{"compound": "(111) cubic Ca3Sr surface", "space_group": "Pm-3m, #221", "system": "9.7 Å slab", "method": "r2SCAN", "surface energy [J/m²]": 0.46}
{"compound": "InAlSe2", "system": "2D sheet", "method": "r2SCAN", "highest zone-centre vibration of the computed cell [cm⁻¹]": 397.2}
{"compound": "(110) rock-salt TiN surface", "space_group": "Fm-3m, #225", "system": "6.0 Å slab", "method": "MACE-MPA-0 (machine-learned potential)", "surface energy [J/m²]": 2.62}
{"compound": "D022 NbAl3", "space_group": "I4/mmm", "system": "(100) surface, 3.8 Å film", "method": "optB88-vdW", "density of states within about 0.2 eV of the Fermi level [states/eV per atom]": 1.010}
{"compound": "(110) B20 NiSi surface", "space_group": "P213, #198", "system": "9.5 Å slab", "experiment": "NiSi (Pnma): work function 4.82 eV", "method": "r2SCAN", "work function [eV]": 4.82}
{"compound": "(11-20) α-NiS surface", "space_group": "P63/mmc, #194", "system": "8.5 Å slab", "experiment": "bulk NiS (hexagonal NiAs-type, low-temperature phase, P63/mmc): band gap 0.15 eV (single crystal, optical reflectivity)", "method": "r2SCAN", "calculated band gap [eV]": 0.00}
{"compound": "GaAl3N4", "space_group": "R-3m", "system": "neutral O interstitial, 32-atom cell", "experiment": "Al0.75Ga0.25N (alloy, wurtzite, P63mc): band gap 5.25 eV (film, 300 K, deep-UV photoluminescence)", "method": "HSE06@PBE", "calculated widest gap near the Fermi level [eV]": 4.303, "calculated gap between filled and empty levels [eV]": 4.303}
{"compound": "(100) tetragonal TiMoC surface", "space_group": "I-4m2, #119", "system": "4.3 Å slab", "method": "PET-OMAD-S (machine-learned potential)", "surface energy [J/m²]": 2.23}
{"compound": "monoclinic CdZn3S3Se", "space_group": "Cm, #8", "system": "Zn_Cd (q = 0), +1.6% biaxial epitaxial strain on (001) (ordered-phase indexing), 32-atom simulation cell", "method": "HSE03", "calculated widest gap near the Fermi level [eV]": 2.336, "calculated gap between filled and empty levels [eV]": 2.336}
{"compound": "Pt4Se3S3Te2", "system": "2D sheet", "method": "HSEsol", "remark": "doubtful: it includes the strain energy of another functional's geometry", "energy of mixing from Pt2Se3Te and Pt2S3Te as such sheets [meV/atom]": 1.634}
{"compound": "rhombohedral ScFeCl6", "space_group": "R3, #146", "system": "2D sheet, 1 ML", "method": "rev-vdW-DF2", "largest spin moment on one atom [μB]": 3.833}
{"compound": "(11-20) trigonal Mg2Zn2S3Se surface", "space_group": "P3m1, #156", "system": "7.9 Å slab", "method": "PBEsol", "surface energy [J/m²]": 0.50}
{"compound": "CdZnS2", "space_group": "P63mc", "system": "neutral S interstitial, 32-atom cell, from the pure elements", "method": "PET-MAD-S 1.6 (machine-learned potential)", "formation energy [eV]": 1.49}
{"compound": "reidite (ZrSiO4)", "space_group": "I41/a", "experiment": "volume 9.81 Å³/atom (diffraction)", "method": "rigid-ion Morse (force field)", "volume [Å³ per atom]": 9.9}
{"compound": "zinc-blende InSb", "space_group": "F-43m, #216", "system": "As_Sb, substituted fraction x = 1/16", "method": "r²SCAN+rVV10", "substitution energy [eV]": -0.20}
{"compound": "tetragonal Zn2SSe", "space_group": "P-4m2, #115", "method": "r2SCAN", "lattice constant a [Å]": 3.904, "lattice constant c [Å]": 5.532}
{"compound": "NbSSe", "system": "Br substituting for Se in a sheet, 14.3% Br", "method": "PBEsol", "height between the outermost atoms [Å]": 3.276, "mean distance from the doped site to its 3 nearest neighbours [Å]": 2.674, "change in area per atom [%]": -0.091}
{"compound": "(010) orthorhombic In2AlAs2Sb surface", "space_group": "Imm2, #44", "system": "4.3 Å slab", "method": "PBEsol", "ionization energy [eV]": 4.77}
{"compound": "rock-salt KCl", "space_group": "Fm-3m", "system": "(001) surface, 18.7 Å film", "experiment": "KCl (Fm-3m): ionisation energy 8.6 eV (slow-electron absorption)", "method": "HSE06", "ionization energy [eV]": 7.22}
{"compound": "GaBi", "space_group": "P4/nmm", "system": "Cd substituting for Ga, 25% Cd", "method": "PBE", "lattice constant a [Å]": 4.671, "mean distance from the doped site to its 8 nearest neighbours [Å]": 3.206, "change in volume per atom [%]": 2.324}
{"compound": "tetragonal Li2NaAgS2", "space_group": "P-4m2, #115", "method": "SevenNet-0 (machine-learned potential)", "volume [Å³ per atom]": 19.1}
{"compound": "trigonal HfSnS3Se", "space_group": "P3m1, #156", "system": "Zr_Hf, substituted fraction x = 1/4", "method": "HSE06@PBE", "calculated widest gap near the Fermi level [eV]": 1.180, "calculated gap between filled and empty levels [eV]": 1.180}
{"compound": "(11-20) trigonal Fe2VN3 surface", "space_group": "P3m1, #156", "system": "4.5 Å slab", "method": "PBEsol", "remark": "doubtful", "magnetic moment [μB per atom]": 0.20}
{"compound": "tetragonal CeHfO4", "space_group": "P4/mmm, #123", "method": "PBE", "remark": "doubtful: the cell and its end members may not have kept one structure", "energy of mixing from CeO2 and HfO2 in the Fm-3m structure [meV/atom]": 66.81}